CrW3Si8 [C222] was studied in SevenNet-l3i5 (machine-learned potential), where its volume equals 13.5 Å³/atom. Within vdW-DF2, Ni6BiSb [Cmmm] (remark: doubtful: it relaxed to a cell whose proportions differ from the given one's by over 8%) is found to have a volume of 15.1 Å³/atom. Sn6S2Se3Te [C2/m] was studied in PET-OMat-S (machine-learned potential) (remark: without LO-TO splitting), where its highest zone-center phonon equals 182 cm-1. Within hybrid DFT (HSE06), PtPdSi4 [P4/mmm] is found to have a lowest optical phonon at the zone centre (negative if imaginary) of 84.63 cm⁻¹. Within SevenNet-l3i5 (machine-learned potential), RbScIn2Cl6 [R3] is found to have a lowest optical phonon at the zone centre (negative if imaginary) of 29.78 cm⁻¹. Within DFT (LDA), BeAu2SiTe4 [I-4] (remark: doubtful: the gap is so narrow that the bands may be crossed or inverted) is found to have a calculated smallest direct gap of 0.126 eV. BaTiNb2O8 [C2/m] was studied in DFT-PBEsol, where its elastic Debye temperature equals 321.1 K. ordered AuAlSe1.5Te0.5 [C2] was studied in SevenNet-0+D3(BJ) (machine-learned potential) (remark: doubtful: it relaxed to a cell whose proportions differ from the given one's by over 8%; without LO-TO splitting), where its highest zone-center phonon equals 351 cm-1. Within PBEsol+DMFT, LaNi2P2 [I4/mmm] is found to have a largest lasting moment of a d shell in the paramagnet of 0.048 μB, a largest instantaneous moment of a d shell of 0.983 μB and a mass enhancement of the quasiparticles of 1.178. CsBrF2 [Pnnm] (+0.5% equibiaxial strain in (010)) was studied in GW (G₀W₀@HSE06), where its calculated smallest direct gap equals 8.205 eV. SrYAl4 [F-43m] was studied in OFR2, where its formation energy equals -0.39 eV/atom. Hf2MnRh [P4/mmm] (-1.6% strain applied along the [110] axis) was studied in DFT (r2SCAN), where its mean transverse strain equals 0.517 %. Within hybrid DFT (HSE06), chalcopyrite AgAlS2 [I-42d] (at a pressure of 0.5 GPa) is found to have a calculated smallest direct gap of 2.871 eV. In experiments on AgAlS2 (I-42d) at ambient pressure, the band gap is 3.13 eV (single crystal, room-temperature gap). Within HISS, FeRuRhGe [F-43m] is found to have a volume of 13.2 Å³/atom. ordered Mg0.4Zn0.6S0.8Te0.2 [R3m] was studied in DFT (r2SCAN), where its lattice constant a equals 3.974 Å, its lattice constant c equals 49.54 Å, its density equals 3.679 g/cm³ and its mean distance to the nearest neighbour equals 2.395 Å. Within DFT (r2SCAN), Ba4SbICl4 [Cm] (+0.5% strain applied along the [010] axis) (remark: without LO-TO splitting) is found to have a highest zone-center phonon of 187 cm-1. Within r2SCAN+D3(BJ)-ATM, Ca6AgAuIn4 [I4/mmm] is found to have a volume of 26.4 Å³/atom. CsIrTe2 [R-3m] (+0.75% strain applied along the [0001] axis) was studied in DFT (r2SCAN), where its mean transverse strain equals -0.139 %. Ag4Ge2Te5S [Cm] was studied in MACE-MPA-0 (machine-learned potential), where its transverse speed of sound in a polycrystal equals 1.333 km/s and its elastic Debye temperature equals 142.9 K. MnZnS2 [P-4m2] (on the lattice of MnZnSe2) was studied in rVV10, where its highest zone-centre vibration of the computed cell equals 275.5 cm⁻¹ and its largest spin moment on one atom equals 4.007 μB. Within PBEsol+DMFT, Fe3GaSn2 [P6/mmm] is found to have a largest lasting moment of a d shell in the paramagnet of 1.695 μB, a largest instantaneous moment of a d shell of 2.280 μB and a mass enhancement of the quasiparticles of 4.446. Within DFT-PBEsol, Lu3TaO7 [C2221] is found to have a calculated band gap of 3.33 eV. In4GaAl3Sb8 [P-4m2] was studied in PET-OMat-S (machine-learned potential), where its volume equals 33.2 Å³/atom. Cs3FCl2 [P-3m1] was studied in HSE06+BSE, where its binding energy of the lowest direct exciton equals 1.012 eV, its energy of the lowest bright exciton equals 5.285 eV and its refractive index at 589 nm with excitons equals 1.695. Within DFT-PBEsol, CuPS3 [P42/mnm] (at 4 GPa) is found to have a lowest optical phonon at the zone centre (negative if imaginary) of 42.71 cm⁻¹. Within DFT-PBEsol, NbMo2 [Fd-3m] (remark: doubtful) is found to have a resistivity at 300 K of 162.3 μΩ cm. Within DFT-PBEsol, CuRh3Al4 [Pmmm] (remark: without LO-TO splitting) is found to have a highest zone-center phonon of 344 cm-1. Zn2Hg4Se5Te [P3m1] (+2% equibiaxial strain in (10-10)) was studied in Stillinger-Weber (force field), where its lowest optical phonon at the zone centre (negative if imaginary) equals 22.46 cm⁻¹. Mo2PtRh [I4/mmm] was studied in hybrid DFT (HSE06), where its lowest optical phonon at the zone centre (negative if imaginary) equals 99.08 cm⁻¹. Within PET-MAD-S 1.6 (machine-learned potential), Ga4Bi3Sb [P-43m] is found to have a highest zone-centre vibration of the computed cell of 196.6 cm⁻¹ and an energy of mixing from GaSb and GaBi in the F-43m structure of 7.201 meV/atom. Within DFT-PBEsol, CaIrGe2 [R-3m] is found to have an elastic constant C13 of 51.62 GPa, an elastic constant C33 of 83.07 GPa, an elastic constant C44 of 43.18 GPa, a Poisson's ratio (Hill average) of 0.345, a longitudinal speed of sound in a polycrystal of 3.914 km/s and a transverse speed of sound in a polycrystal of 1.904 km/s. Sb2S2Se [R-3m] (-1.5% equibiaxial strain in (0001)) was studied in DFT (LDA) (remark: doubtful: it relaxed to a cell whose proportions differ from the given one's by over 8%), where its volume equals 23.6 Å³/atom.